With r2SCAN+rVV10, we obtain for monoclinic copper germanium sulfide a G of 37 GPa and a modulus of elasticity of 97 GPa.

With r2SCAN+rVV10, we obtain for Bi₂Be₂SiO₇ (space group P4̄2₁m) a G of 72 GPa and a modulus of elasticity of 181 GPa.

With r2SCAN+rVV10, we obtain for KBiTeS (space group F4̄3m) a G of 22 GPa and a modulus of elasticity of 55 GPa.

With r2SCAN+rVV10, we obtain for Be2GeSiP4 (space group I-42m) a G of 74 GPa and a modulus of elasticity of 178 GPa.

With r²SCAN, we obtain for NiAu₆Zn (space group Fm3̄m) a G of 26 GPa and a modulus of elasticity of 75 GPa.

With r2SCAN+U, we obtain for NiWO₄ (nickel(II) tungstate) (space group P2/c) a G of 74.6 GPa and a modulus of elasticity of 196 GPa.

Calculations on In₃O₄ (space group Fd3̄m) with GGA-PBEsol yield a G of 36 GPa and a modulus of elasticity of 98 GPa.

Calculations on Dy₂O₃ (dysprosia) (space group P3̄m1) with r²SCAN yield a G of 55 GPa and a modulus of elasticity of 147 GPa. When Dy2O3 (Ia-3) is measured, the Young's modulus is 169.1 GPa (polycrystal, sonic resonance). When Dy2O3 (Mn2O3 type, Ia-3) is measured, the shear modulus is 64.4 GPa (polycrystal, 298 K, resonance).

Calculations on Th₃HfO₈ (space group Pm3̄m) with r2SCAN+rVV10 yield a G of 90 GPa and a modulus of elasticity of 238 GPa.

With r²SCAN, we obtain for Al4As2Se3 (space group Imm2) a G of 28 GPa and a modulus of elasticity of 71 GPa.

Calculations on LuPt3Be2 (space group P6/mmm) with r²SCAN yield a G of 104 GPa and a modulus of elasticity of 263 GPa.

Calculations on LaRhGe (space group P4/nmm) with r²SCAN yield a G of 34 GPa and a modulus of elasticity of 87 GPa.

With r²SCAN, we obtain for Al2W3O12 (space group Pbcn) a G of 42 GPa and a modulus of elasticity of 100 GPa.

Calculations on Ba4Zr3TiO12 (space group P4/mmm) with r²SCAN yield a G of 104 GPa and a modulus of elasticity of 258 GPa.

Calculations on Ac₂Te₂O₇ (space group Fd3̄m) with r²SCAN yield a G of 61 GPa and a modulus of elasticity of 159 GPa.

Calculations on Sr₂AuO₃ (space group C2/m) with r2SCAN+rVV10 yield a G of 40 GPa and a modulus of elasticity of 106 GPa.